[HSE06] tetragonal Fe₂YBSi in I4mm, (100) face, thickness t = 5.6 Å: calculated VBM–CBM gap = 0.0 eV
[PBEsol] NiRuMo, (010)-oriented film, thickness ≈ 8 Å, indices referred to the ordered cell, Ir substituted for the outermost Ni: calculated VBM–CBM gap = 0.0 eV
[HISS+SOC] orthorhombic ZrCo₂Ge₂ in Fmmm: calculated VBM–CBM gap = 0.0 eV
[PBEsol] monoclinic ordered In₀.₁Ga₀.₁Al₀.₈P₀.₈Sb₀.₂ in C2: calculated VBM–CBM gap = 0.4 eV
[PBEsol] Sr2FeO3 in Immm: calculated VBM–CBM gap = 0.0 eV
[vdW-DF3-opt2] orthorhombic HfSrBaS₄ in Cmmm: calculated VBM–CBM gap = 0.7 eV
[HSE06] tetragonal V₇Ge in I4/mmm, (100) face, thickness t = 4.2 Å: calculated VBM–CBM gap = 0.0 eV
[PBEsol] monoclinic Bi₃SbSe₆ in P2₁/m: calculated VBM–CBM gap = 0.6 eV
[PBEsol+SOC] V4Mo2MnFe in Pmm2: calculated VBM–CBM gap = 0.0 eV
[HSE03] tetragonal IrCs₂FCl₅ in I4mm, (100) face, thickness t = 14.2 Å: calculated VBM–CBM gap = 0.9 eV
[HSE06] tetragonal TiZnBaSe₄ in P4/nbm, (100) face, thickness t = 8.1 Å: calculated VBM–CBM gap = 2.8 eV
[HSEsol] cubic Pt₂YCa in Fm3̄m: calculated VBM–CBM gap = 0.0 eV
[HSE06+D3(BJ)] monoclinic Zr₃O₂Se₃Te in Cm: calculated VBM–CBM gap = 0.0 eV
[HSE06] tetragonal Mn₃P in I4̄: calculated VBM–CBM gap = 0.0 eV; vs experiment: band gap = 0 eV (a metal, no gap)
[PBEsol] hexagonal iron in P6/mmm, (112̄0) face, thickness t = 9.5 Å (remark: doubtful): calculated VBM–CBM gap = 0.0 eV; vs experiment: bulk Fe (phase not stated): band gap = 0 eV (a metal, no gap)
[HSE06] monoclinic Au₄Pd₂Ti in C2/m: calculated VBM–CBM gap = 0.0 eV
[HSE06] Co₅Fe, (010)-oriented film, ca. 10 Å thick, outermost cobalt exchanged for nickel: calculated VBM–CBM gap = 0.0 eV
[HSE06] rhombohedral VScO₃ in R3̄, (101̄1) face, thickness t = 8.5 Å: calculated VBM–CBM gap = 2.6 eV
[DSH] monoclinic Mo₂BiYN₆ in C2/c: calculated VBM–CBM gap = 2.3 eV
[GLLB-SC] monoclinic ordered Zn₀.₅Cd₀.₅GeN₂ in Pc: calculated VBM–CBM gap = 2.6 eV
[vdW-DF3-opt2] hexagonal PbPdLa in P6̄2m, (101̄0) face, thickness t = 13.4 Å: calculated VBM–CBM gap = 0.0 eV
[HSE03] rocksalt chromium nitride, (001) face, thickness t = 18.2 Å (remark: not the ground state): calculated VBM–CBM gap = 0.0 eV
[HSEsol] monoclinic Sc₄GeO₈ in C2/m, (100) face, thickness t = 15.1 Å: calculated VBM–CBM gap = 4.6 eV
[HSE06] tetragonal Al₃CuCo₂ in P4/mmm, (101) face, thickness t = 5.4 Å: calculated VBM–CBM gap = 0.0 eV